DFT results

| Formula | Symmetry | System | Functional | net magnetization [μ_B/atom] | experiment |
|---|---|---|---|---|---|
| SrScFeO4 | P212121, orthorhombic | - | r2SCAN meta-GGA | 0.00 | - |
| ZnMn5Ir2 | Amm2 | - | LAK | 2.39 | - |
| MnHg2Ga2 | Fmmm | on the lattice of MnHg2Sn2 | vdW-DF-C09 | 0.27 | - |
| FeClI | - | sheet | DFT (PBE) | 1.33 | - |
| TiIn | P-6m2, hexagonal | - | DFT-LDA | 0.00 | - |
| scheelite-type YCrO4 | - | -2% biaxial strain in the (001) plane | DFT (PBE) | 0.17 | - |
| FePt2Ni | P4/mmm, tetragonal | - | WC | 0.99 | - |
| MnAu3B2C2 | P-6m2, hexagonal | on the lattice of MnRh3B2C2 | DFT (PBE) | 0.16 | - |
| MnFe2Si | Fm-3m | - | LAK | 1.53 | saturation moment per atom 0.575 μB (saturation magnetization) |
| Ca2NiWO6 | Fm-3m, cubic | - | r2SCAN meta-GGA | 0.20 | - |
| CaMnZn | P4/nmm, tetragonal | - | DFT-LDA | 1.00 | - |
| FeCo4 | I4/mmm, tetragonal | +2% uniaxial strain along [100] | DFT-LDA | 1.73 | unstrained Fe0.2Co0.8 (alloy): saturation moment per atom 1.95 μB |